Computed values

formula; symmetry; system; functional; remark; result; experiment
orthorhombic Ga2 In1 P3; #44; (0 1 0) surface plane, slab thickness = 11.8 Å; PBE; -; IP 5.14 eV; -
monoclinic B2 Co1 Ni1; #12; (1 0 0) surface plane, slab thickness = 10.8 Å; PBEsol; -; density of electronic states g(E) within roughly 0.2 eV on either side of the Fermi level 0.555 states/eV per atom; -
trigonal Cu1 Ni1 Sb2; #164; Al_Ni, with 11.1% aluminum; r2SCAN; -; "a-axis lattice constant 4.096 Å; unit-cell edge length c 5.124 Å; average bond length at the dopant site (8 nearest neighbors) 2.714 Å; relative change in volume per atom 1.937 %"; -
monoclinic S3 Se5 Sn4; #8; 2D slab, 2L; LDA; doubtful; CBM depth below vacuum 5.52 eV; -
monoclinic Al1 Ga3 O6; #8; neutral Va_O (site 5 of 6), 30-atom host supercell, chemical potentials taken from the elemental phases; PBEsol; -; defect formation enthalpy ΔH_f 4.37 eV; -
hexagonal Se1 Te1 W1; #186; 2D slab, 3L; HSE06; -; calculated electronic band gap 0.60 eV; -
trigonal Al1 Ga3 In2 Sb6; #157; -; PBE+D4; -; V/N 31.1 Å³/atom; -
LaSO; Cmce; (110) surface, 5.4 Å film; revPBE; doubtful: it includes the strain energy of another functional's geometry; specific surface energy 0.81 J m⁻²; -
β-bismuth tetratitanate; -; Si_Bi, 1-in-4 replacement; PBE0; -; "calculated energy gap between occupied and unoccupied states 2.793 eV; total spin magnetic moment of the cell 1 Bohr magnetons; largest single-site spin moment (m_max) 0.111 Bohr magnetons"; -
monoclinic Br2 Ge1 I2 Sn1; #10; 2D slab, 1 ML; HSE06@PBE; -; calculated electronic band gap 2.40 eV; -
galena (lead(II) sulfide); #225; (0 0 1) surface plane, slab thickness = 5.9 Å; PBEsol; -; IP 4.43 eV; PbS (Fm-3m): ionisation energy = 5 eV (photoemission threshold)
beta-Si3N4; P63/m; -; r2SCAN; -; "calculated widest gap in the density of states around E_F 4.986 eV; calculated energy gap between occupied and unoccupied states 4.986 eV"; Si3N4 (amorphous): band gap = 5.0 eV (298 K)
epsilon-indium monoselenide; #187; 2D slab, 2L; PBE+D3(BJ); -; CBM depth below vacuum 4.61 eV; InSe (layered, R3m): electron affinity = 4.45 eV (few layers)
hexagonal Mo1 S4 W1; #187; Sb_Mo, 1-in-4 replacement; PBE+D3(BJ); -; "calculated widest gap in the density of states around E_F 0.414 eV; calculated energy gap between occupied and unoccupied states 0.000 eV"; undoped Mo1 S4 W1 (alloy, P63/mmc): band gap = 1.4 eV (photoluminescence at ambient conditions)
tetragonal Hf1 O6 Ru1 Sr2; #87; -; rSCAN; -; "density of electronic states g(E) within roughly 0.4 eV on either side of the Fermi level 0.239 states/eV per atom; spin polarization near E_F -98.99 %; largest single-site spin moment (m_max) 1.445 Bohr magnetons"; -
trigonal Hg1 Se2 Zn1; #156; (11-20) surface plane, slab thickness = 8.5 Å; HSE06; -; CBM depth below vacuum 4.23 eV; -
cubic NbO (niobium monoxide); #221; neutral Va_O, supercell of 24 atoms; r2SCAN; -; density of electronic states g(E) within roughly 0.4 eV on either side of the Fermi level 0.379 states/eV per atom; -
tetragonal YBa2Cu3O6; -; (1 0 1) surface plane, slab thickness = 7.4 Å; PW91; -; density of electronic states g(E) within roughly 0.2 eV on either side of the Fermi level 0.590 states/eV per atom; -
PtPdF8; C2; (100) surface, 6.7 Å film; PBE; -; specific surface energy 0.36 J m⁻²; -
P-gold(I) bromide; -; 2D slab, 2L; r2SCAN+D3(BJ); -; IP 5.50 eV; -
trigonal Se4 Sn1 Ta1; #164; neutral Sn_i, 24-atom host supercell, chemical potentials taken from the elemental phases; r2SCAN+D3(BJ); -; defect formation enthalpy ΔH_f 0.79 eV; -
monoclinic HfZrO4 (HZO); #11; (0 1 0) surface plane, slab thickness = 3.6 Å; PBEsol; -; CBM depth below vacuum 2.49 eV; -
monoclinic Ge1 Hg1 Mg1 Se4; #5; -; PBE; -; energy of mixing ΔE_mix (reference states: Hg2GeSe4 and Mg2GeSe4, both in space group I-4) -0.613 meV/atom; -
hexagonal Al1 Hf4 N3; #194; C_N (site 1 of 2), with 16.7% carbon; PBE; -; density of electronic states g(E) within roughly 0.4 eV on either side of the Fermi level 0.240 states/eV per atom; -